r2SCAN run on α-yttrium sulfofluoride (space group P4/nmm, no. 129) finished: highest mode slope = 4.3 cm-1/GPa, highest mode Gruneisen parameter = 1.34, least Gruneisen parameter of modes from 50 cm-1 = 1.22, bulk modulus = 114 GPa
r2SCAN run on ilmenite-type magnesium titanium trioxide finished: highest mode slope = 3.8 cm-1/GPa, highest mode Gruneisen parameter = 0.94, least Gruneisen parameter of modes from 50 cm-1 = 0.78, bulk modulus = 177 GPa [lab value: bulk modulus = 161 GPa (single crystal, high-pressure single-crystal X-ray diffraction)]
r2SCAN run on RuSi (ruthenium monosilicide) (space group C2/m, no. 12) finished: highest mode slope = 3.0 cm-1/GPa, highest mode Gruneisen parameter = 2.08, least Gruneisen parameter of modes from 50 cm-1 = 1.27, bulk modulus = 256 GPa
r2SCAN run on AlMn2Si (space group I4/mmm, no. 139) finished: highest mode slope = 5.2 cm-1/GPa, highest mode Gruneisen parameter = 1.66, least Gruneisen parameter of modes from 50 cm-1 = 1.0, bulk modulus = 118 GPa
r2SCAN+rVV10 run on VFe2Se4 (space group C2/m, no. 12) finished: highest mode slope = 4.9 cm-1/GPa, highest mode Gruneisen parameter = 1.22, least Gruneisen parameter of modes from 50 cm-1 = -0.3, bulk modulus = 62 GPa
r2SCAN run on ThMn12-type titanium dodecaberyllide finished: highest mode slope = 8.1 cm-1/GPa, highest mode Gruneisen parameter = 1.21, least Gruneisen parameter of modes from 50 cm-1 = 0.87, bulk modulus = 128 GPa [lab value: bulk modulus = 123 GPa]
r2SCAN+U+rVV10 run on FeSn2(BO3)2 (space group C2/m) finished: highest mode slope = 4.9 cm-1/GPa, highest mode Gruneisen parameter = 0.13, least Gruneisen parameter of modes from 50 cm-1 = -0.3, bulk modulus = 33 GPa
r2SCAN+rVV10 run on Li2C6H4O8S2·2H2O (space group P-1, no. 2) finished: highest mode slope = -20.9 cm-1/GPa, highest mode Gruneisen parameter = -0.15, least Gruneisen parameter of modes from 50 cm-1 = -0.54, bulk modulus = 25 GPa